Simulation summary

According to rVV10, TiMoS4 [R3m] has a lowest zone-center optical phonon frequency (negative if imaginary) of 30.99 cm-1.
According to TASK, LuLiSTe [R-3m] (remark: doubtful) has an electron effective mass of 1.02 m_0.
According to HSE06, Li2InAlSeS3 [P1] (-0.8% (001) biaxial strain) has a volume of 21.9 Å^3/atom.
According to LDA, BaSr [Cmmm] has a lowest zone-center optical phonon frequency (negative if imaginary) of 30.32 cm-1.
According to r²SCAN, Mo2Ru4CuAl [R-3m] has a phonon-induced electrical resistivity parallel to the basal plane at 300 K of 35.27 uOhm cm, a phonon-induced electrical resistivity in the c direction at 300 K of 32.39 uOhm cm, a λ of 0.212 and an electron mean free path at 300 K of 9.646 nm.
At the r²SCAN level, CdZn3Ge2O8 [R-3m] shows a density of 6.338 g/cm3, an avg. NN distance r_NN of 1.885 Å, a unit-cell edge length a of 6.019 Å, a c of 14.58 Å and a ⟨d⟩ from the Ge site to its 4 NNs of 1.785 Å.
According to rev-vdW-DF2, h-BN [P63/mmc] ([11-20] axis strained uniaxially by -0.5%) (remark: without LO-TO splitting) has an ω_max(Γ) of 1354 cm-1. Experiment gives unstrained BN (hexagonal, P63/mmc) a highest zone-centre phonon of 1370 cm⁻¹ (Lorentz oscillator parameters from literature infrared data).
At the PET-OMAD-S (machine-learned potential) level, V4Mo [R-3m] shows a volume of 13.4 Å^3/atom.
At the HSE06 level, Ti2V3CN4 [P-6m2] (keeping the Ti2Nb3CN4 lattice) shows a near-Fermi-level density of states (DOS, window half-width ≈ 0.2 eV) of 0.267 states/eV per atom, a degree of spin polarisation around E_F of 40.06 % and a highest spin moment of any atom of 0.469 μB.
At the PBEsol level, Ga3BP4 [Amm2] (remark: doubtful) shows an electron effective mass of 0.38 m_0.
At the PET-OMat-S (machine-learned potential) level, MoSi2-type AlAu2 shows a formation energy from the elements of -0.32 eV/atom. In experiments on AlAu2 (γ), the formation enthalpy is -104.7 kJ/mol.
According to PET-OMat-S+D3(BJ) (machine-learned potential), AgZn2GaSe4 [I-42m] (under uniaxial strain of +2.4% in the [110] direction, other dimensions fixed) has a strain energy of 4.013 meV per atom and a uniaxial stress (tension positive) of 2.243 GPa.
At the r2SCAN+rVV10 level, Zr3S4Te2 [P-3m1] (pressurized to 1.5 GPa) shows a volume change of -4.253 %.
According to AM05, Mg3Zn2S3Se2 [R3m] (pressurized to 1 GPa) has a volume of 22.4 Å^3/atom.
At the r²SCAN level, moncheite (PtTe2) ([11-20] axis strained uniaxially by +0.5%) (remark: without LO-TO splitting) shows an ω_max(Γ) of 168 cm-1.
At the r²SCAN level, Ag2Zn2AlGaS6 [P1] shows a volume of 20.8 Å^3/atom.